{"compound": "double perovskite Ba2MgWO6", "system": "on the r2SCAN structure", "method": "evGW0", "calculated least direct gap [eV]": 5.11}
{"compound": "SrMg3SiN4", "space_group": "I41/a", "method": "MS2", "formation energy [eV/atom]": -1.04}
{"compound": "intermetallic HfPtSn", "space_group": "F-43m", "method": "MS2", "volume [Å³/atom]": 20.8, "expt.": "volume = 20.94 Å³/atom (diffraction)"}
{"compound": "CaGeO3 perovskite", "space_group": "Pnma", "method": "HSE06", "lattice constant a [Å]": 5.282, "lattice constant b [Å]": 7.441, "lattice constant c [Å]": 5.256, "expt.": "a = 5.27 Å (single crystal, 295 K, single-crystal XRD, on the paper's own axes)"}
{"compound": "bcc Ba", "method": "RPBE", "elastic constant C33 [GPa]": 10.6, "elastic constant C44 [GPa]": 9.4, "elastic constant C66 [GPa]": 9.4, "expt.": "C44 = 9.5 GPa (300 K, inelastic neutron scattering)"}
{"compound": "URu2Si2", "space_group": "I4/mmm", "method": "LDA", "spin moment of U [μB]": 1.30, "expt.": "ordered moment = 0.03 μB (for U, approximate saturation moment)"}
{"compound": "HgCr2S4", "space_group": "Fd-3m", "method": "HSE06+D3", "remark": "D3 may have made this false", "magnetic moment [μB/atom]": 0.86, "expt.": "saturation moment per atom = 0.764 μB (spinel)"}
{"compound": "BiSeI", "space_group": "Pnma", "method": "MS2", "lattice constant a [Å]": 8.756, "lattice constant b [Å]": 4.200, "lattice constant c [Å]": 11.069, "expt.": "a = 8.697, b = 4.221, c = 10.574 Å (293 K, diffraction, on the paper's own axes)"}
{"compound": "tetragonal NdVO4", "system": "on the r2SCAN structure", "method": "TASK", "remark": "4f levels left out", "calculated band gap [eV]": 3.92, "expt.": "optical gap = 3.72 eV (at room temperature, by reflectance and optical absorption, on a single crystal)"}
{"compound": "KCN", "space_group": "Pmmn", "method": "RPBE", "calculated band gap [eV]": 5.51}
{"compound": "intermetallic Sc2Co", "space_group": "I4/mcm", "method": "vdW-DF2", "spin moment of Sc [μB]": 0.00, "spin moment of Co [μB]": 0.00}
{"compound": "NaCl-type UN", "method": "optB86b-vdW", "magnetic moment [μB/atom]": 0.63}
{"compound": "α-MoO3", "space_group": "Pnma", "method": "SCAN", "remark": "without LO-TO splitting", "highest zone-center phonon [cm-1]": 1059, "expt.": "highest zone-centre phonon = 996 cm⁻¹ (298 K, b_u Mo-O stretch, infrared)"}
{"compound": "tetragonal Fe2B", "space_group": "I4/mcm", "method": "BLYP", "formation energy [eV/atom]": -0.19, "expt.": "formation enthalpy = -71 kJ/mol"}
{"compound": "intermetallic MnSn2", "space_group": "I4/mcm", "method": "HSE06+D3", "remark": "in its own antiferromagnetic order", "magnetic moment [μB/atom]": 0.00}
{"compound": "marcasite-type OsP2", "space_group": "Pnnm", "method": "HSE06+D3", "calculated least direct gap [eV]": 1.89}